Task: estimate the r2SCAN meta-GGA result for a statistically disordered mixed crystal of Sc$_{0.5}$Hf$_{0.5}$Al$_3$ (space group Pm-3m).
Answer: volume 16.9 Å3/atom

Q: What does r2SCAN meta-GGA give for a random alloy of Ti2.25Ta0.75AlC2 (space group P63/mmc)?
A: The volume is 12.8 Å3/atom.

Task: estimate the r²SCAN+rVV10 result for Ba$_6$Pd$_2$Cu (space group C2/m).
Answer: volume 44.7 Å3/atom

Task: estimate the r2SCAN meta-GGA result for Nb$_3$AlC$_2$ (space group P6$_3$/mmc).
Answer: volume 13.4 Å3/atom

Task: estimate the r²SCAN+rVV10 result for MnF$_5$ (space group P2$_1$).
Answer: volume 12.3 Å3/atom

Task: estimate the r²SCAN+rVV10 result for C$_5$H$_{10}$Ag$_2$N$_4$S$_2$ (space group P2/c).
Answer: volume 11.3 Å3/atom
Experiment gives it a volume of 11.71 Å³/atom (293 K, diffraction).

Task: estimate the r²SCAN+rVV10 result for a statistically disordered mixed crystal of PtSe$_{0.486}$S$_{1.514}$ (space group P-3m1).
Answer: volume 19.4 Å3/atom

Task: estimate the r²SCAN+rVV10 result for a statistically disordered mixed crystal of Hg$_{0.633}$Ru$_{0.367}$S (space group F-43m) (remark: The cell didn't keep the structure that is given, since its atoms moved up to 1.6 Å from their sites, so its values are those of a distorted form).
Answer: volume 21.7 Å3/atom